DFT results

Crystal & Symmetry & System & Theory & Volume [Å³/atom] & expt. \\
\hline
PtSSe & C2/m & - & PBE+D3(BJ) & 18.5 & - \\
AgNiAsCl & R3m & (0001) biaxial strain, ε = -0.75% & PBEsol & 17.2 & - \\
silver iron fluoride (AgFeF$_{4}$) & Cmmm & - & PBEsol & 14.1 & - \\
Fe-Ni compound Fe$_{4}$Ni & R$\bar{3}$m & - & PBE & 11.6 & - \\
tantalum hafnium carbide (Ta$_{3}$HfC$_{2}$) & P6$_{3}$/mmc & - & AM05 & 14.0 & - \\
tetragonal K2SnBr6 & P4/mnc & - & MACE-MPA-0 (machine-learned potential) & 36.3 & - \\
silver lithium fluoride (Ag$_{4}$LiF$_{5}$) & R$\bar{3}$m & - & PBEsol & 12.4 & - \\
Ca-Y-Au compound CaY$_{6}$Au & P$\bar{6}$m2 & - & PBE & 30.2 & - \\
YGa3Al4N8 & Pm & - & PBEsol & 11.6 & - \\
barium strontium tantalum oxide (BaSrTa$_{2}$O$_{6}$) & P4/mmm & - & PBEsol & 13.2 & - \\
Mn-Pt-Ga compound MnPtGa & P6$_{3}$/mmc & -0.5% uniaxial strain parallel to [1$\bar{1}$00] & PET-OMat-S (machine-learned potential) & 15.1 & unstrained MnPtGa (P63/mmc): volume 15.08 Å³/atom (diffraction) \\
Mo-Ag compound Mo$_{7}$Ag & C2/m & (001) biaxial strain, ε = -1% & PET-OMat-S (machine-learned potential) & 15.8 & - \\